| Formula | Symmetry | System | experiment | Functional | Calculated VBM–CBM gap [eV] |
|---|---|---|---|---|---|
| AlB$_3$Ga$_3$N$_7$ | No. 160 | - | - | HSE | 3.99 |
| 2H-WSe2 | P63/mmc | - | band gap 1.2 eV (2H) | HSE | 1.49 |
| BeN$_2$Pb | No. 122 | at the lattice parameters of BeGeN$_2$ | - | HSE | 1.62 |
| ordered Zr$_3$Sn$_{0.5}$Si$_{0.5}$ | No. 200 | - | - | HSE | 0.00 |